Volume, by material and method

### SrMgSnSe4 (Fdd2)
| source | value | notes |
|---|---|---|
| GGA-PBE | 29.82 Å³/atom | calculated |
| LDA | 27.01 Å³/atom | calculated |
| PBE+D3 | 28.13 Å³/atom | calculated |
| GGA-PBEsol | 28.07 Å³/atom | calculated |
| r2SCANh | 29.16 Å³/atom | calculated |
| PBE0 | 29.23 Å³/atom | calculated |
| HSE06 | 29.24 Å³/atom | calculated |
| r²SCAN | 29.25 Å³/atom | calculated |
| expt. | 28.47 Å³/atom | 293 K, diffraction |

### Pd20Sb7 (R-3)
| source | value | notes |
|---|---|---|
| r2SCAN+rVV10 | 16.35 Å³/atom | calculated |
| r²SCAN | 16.59 Å³/atom | calculated |
| expt. | 16.22 Å³/atom | diffraction |

### TeS7Cl2 (Pnma)
| source | value | notes |
|---|---|---|
| r2SCAN+rVV10 | 26.31 Å³/atom | calculated |
| expt. | 26.49 Å³/atom | diffraction |

### CrReO4 (C2/m)
| source | value | notes |
|---|---|---|
| GGA-PBE | 10.38 Å³/atom | calculated |
| PBE+U | 10.75 Å³/atom | calculated |
| r2SCAN+U | 10.28 Å³/atom | calculated |
| r2SCAN+rVV10 | 10.15 Å³/atom | calculated |
| expt. | 10.23 Å³/atom | diffraction |

### C12H8O3S (P-1)
| source | value | notes |
|---|---|---|
| r2SCAN+rVV10 | 9.85 Å³/atom | calculated |
| expt. | 10.34 Å³/atom | 150 K, diffraction |

### Rb2NaAl6F21 (C2)
| source | value | notes |
|---|---|---|
| r²SCAN | 13.06 Å³/atom | calculated |
| expt. | 13.17 Å³/atom | diffraction |

### CsSn2Cl5 (I4/mcm)
| source | value | notes |
|---|---|---|
| GGA-PBE | 33.12 Å³/atom | calculated |
| r²SCAN | 31.68 Å³/atom | calculated |
| GGA-PBEsol | 29.6 Å³/atom | calculated |
| r2SCAN+rVV10 | 30.03 Å³/atom | calculated |
| PET-OMAD-S (machine-learned potential) | 29.39 Å³/atom | calculated |
| HSEsol | 30.17 Å³/atom | calculated |
| PET-OMat-S (machine-learned potential) | 33.04 Å³/atom | calculated |
| expt. | 30.91 Å³/atom | diffraction |

### TbSb (Fm-3m)
| source | value | notes |
|---|---|---|
| GGA-PBE | 30.11 Å³/atom | calculated |
| r2SCAN+rVV10 | 29.57 Å³/atom | calculated |
| r²SCAN | 30 Å³/atom | calculated |
| expt. | 29.36 Å³/atom | diffraction |
| expt. | 29.52 Å³/atom | diffraction |

### Sr2MnWO6 (P21/c)
| source | value | notes |
|---|---|---|
| GGA-PBEsol | 12.56 Å³/atom | calculated |
| GGA-PBE | 13.12 Å³/atom | calculated |
| r²SCAN | 12.85 Å³/atom | calculated |
| HSE06 | 12.91 Å³/atom | calculated |
| r2SCAN+U | 12.97 Å³/atom | calculated |
| r2SCAN+U+rVV10 | 12.83 Å³/atom | calculated |
| expt. | 12.92 Å³/atom | diffraction |

### C50H60N4S2 (P-1)
| source | value | notes |
|---|---|---|
| PET-OMat-S+D3(BJ) (machine-learned potential) | 9.123 Å³/atom | calculated |
| r2SCAN+D3(BJ) | 9.028 Å³/atom | calculated |
| expt. | 9.71 Å³/atom | 293 K, diffraction |

### YGa6 (P4/nbm)
| source | value | notes |
|---|---|---|
| GGA-PBE | 19.49 Å³/atom | calculated |
| r²SCAN | 18.87 Å³/atom | calculated |
| PET-OMAD-S (machine-learned potential) | 18.46 Å³/atom | calculated |
| GGA-PBEsol | 18.43 Å³/atom | calculated |
| r2SCAN+rVV10 | 18.61 Å³/atom | calculated |
| expt. | 19.07 Å³/atom | diffraction |

### C10H10Br4I2N2O2U (P-1)
| source | value | notes |
|---|---|---|
| r2SCAN+rVV10 | 15.92 Å³/atom | calculated |
| expt. | 16.79 Å³/atom | 293 K, diffraction |